Computed values

Task: estimate the LDA result for V_Y^× in C1 Mo2 Si2 Y1 (P4/mmm) (cell size N_atoms = 48).
Answer: DOS within ~0.4 eV of EF 0.534 states/eV per atom

Task: estimate the MGGAC result for V_C^× in C2 Ge1 Si1 Ta4 (P-6m2) (cell size N_atoms = 32).
Answer: DOS within ~0.4 eV of EF 0.383 states/eV per atom

Q: What does r²SCAN give for H1 K1 P1 (P1)?
A: The calculated bandgap is 2.2 eV.

Q: What does HSE06 give for Li_Pd in Ag2 Pd1 Y3 (P-3m1) (1 out of 6)?
A: The DOS within ~0.4 eV of EF is 0.567 states/eV per atom.

Task: estimate the HISS+SOC result for a (010)-oriented surface of Ag1 Ca1 La1 Te3 (P21/m) (slab thickness = 6.5 Å).
Answer: calculated minimum direct band gap 1.385 eV

Task: estimate the r²SCAN result for a (0001)-cut slab of Ag3 In3 Mg1 (roughly 11 angstroms thick, using the ordered phase's crystallographic axes, outermost indium atoms replaced by thallium) (remark: doubtful).
Answer: E_vac − EF 3.9 eV

Q: What does vdW-DF2 give for B2 C1 Nd1 Rh2 (I4/mmm)?
A: The net spin moment is 0.5 μB/atom.

Task: estimate the HISS result for a (100)-oriented surface of Cu1 K2 Nb1 Se4 (Fddd) (slab thickness = 7.1 Å) (remark: doubtful: it includes the strain energy of another functional's geometry).
Answer: E_surf 0.9 J/m^2

Q: What does PBEsol give for V_N^× (site 2 of 3) in anti-B-sesquioxide-type Mg3N2 (C2/m) (cell size N_atoms = 45)?
A: The calculated largest Eg near the Fermi energy is 1.209 eV and the calculated electronic gap between occupied and empty levels is 0.000 eV.
In the lab, undoped Mg3N2 (Ia-3) shows a band gap of 2.8 eV.

Q: What does PBEsol give for a (10-10) film of CaAuSb (about 8 Å thick, with Hg for the outermost Au)?
A: The E_vac − EF is 4.5 eV.

Q: What does LDA give for a (110)-oriented surface of Ca2 Mg1 Sr2 (I4/mmm) (slab thickness = 14.7 Å) (remark: doubtful: it includes the strain energy of another functional's geometry)?
A: The E_surf is 0.5 J/m^2.

Task: estimate the r²SCAN result for Cu_Ga in Ga1 P1 (1 out of 27) (remark: doubtful).
Answer: substitution energy E_sub 2.1 eV

Q: What does r²SCAN+SOC give for a (10-10)-oriented surface of C1 Mo1 W1 (P-3m1) (slab thickness = 5.3 Å)?
A: The DOS within ~0.2 eV of EF is 0.792 states/eV per atom.

Task: estimate the PBEsol result for the (001) surface of Nb2Mo (I4/mmm) (4.9 Å film).
Answer: E_surf 2.7 J/m^2

Task: estimate the rVV10 result for a nanosheet of Br1 Po1 Sc1 (Pmmn) (1 monolayer).
Answer: E_vac − E_VBM 4.8 eV

Task: estimate the PET-OMAD-S (machine-learned potential) result for Pd3Tl2S2 (R-3m).
Answer: Hill shear modulus 21.71 GPa, Hill-averaged Young's modulus 58.53 GPa, elastic stiffness constant C11 92.70 GPa, elastic stiffness constant C12 58.49 GPa, elastic stiffness constant C13 43.78 GPa and elastic stiffness constant C33 100.2 GPa